First-principles data

Q: What does PET-OMAD-S (machine-learned potential) give for 4H-silicon?
A: The shear modulus (Hill average) is 49.64 GPa, the Young's modulus (Hill average) is 125.2 GPa, the elastic constant C11 is 157.2 GPa, the elastic constant C12 is 58.28 GPa, the elastic constant C13 is 43.82 GPa and the elastic constant C33 is 179.3 GPa.
Measurements on Si (Fd-3m) find a shear modulus of 66.5 GPa and a Young's modulus of 162 GPa.